Li2AgAsI6 (R-3) | OFR2 | theoretical energy band gap 1.75 eV
C28H24N2O4Se4 (P-1) | HSE06+D3 | theoretical energy band gap 1.84 eV
YCoRuGe2 (I-4m2) | HSE06 | theoretical energy band gap 0.00 eV
Zr2MnIr2NiAl2 (P-4m2) | r²SCAN-L | theoretical energy band gap 0.00 eV
K3AlF6 (Fm-3m), +2% biaxial strain in the (001) plane, other dimensions held | HSEsol | theoretical energy band gap 8.21 eV
Mn2AlB2 MAB phase (Cmmm), spins parallel | OFR2 | theoretical energy band gap 0.00 eV; vs experimental value: Mn2AlB2 (Cmmm): band gap = 0 eV (metallic, no gap)
TaPCl (Cm), -1% biaxial strain in the (001) plane | r²SCAN+D3(BJ) | theoretical energy band gap 0.00 eV
C34H24Te2 (C2/c) | LDA | theoretical energy band gap 0.50 eV
NaLaTi2O6 (P4/mmm), +1.6% uniaxial strain along [110], other dimensions held | HSEsol | theoretical energy band gap 3.31 eV
HfTaSi3C5 (Cm), on the lattice of TaTiSi3C5 | PBEsol | theoretical energy band gap 0.00 eV
Hg2Cd3Se4Te (Imm2), -2% biaxial strain in the (100) plane | HSE12 | theoretical energy band gap 0.80 eV
W2N (P-31m) | LDA | theoretical energy band gap 0.00 eV
Ga2AlBP3Sb (P3m1), +1.5% biaxial strain in the (0001) plane | r²SCAN+D3(BJ) | theoretical energy band gap 0.00 eV
Sc6WO12 (R-3), at 1.5 GPa | r2SCAN | theoretical energy band gap 3.58 eV
Sr2OTe (P4/nmm), at 8 GPa | B3LYP | theoretical energy band gap 3.03 eV
B20 RhSn, at 1.5 GPa | PBEsol+DMFT | theoretical energy band gap 0.00 eV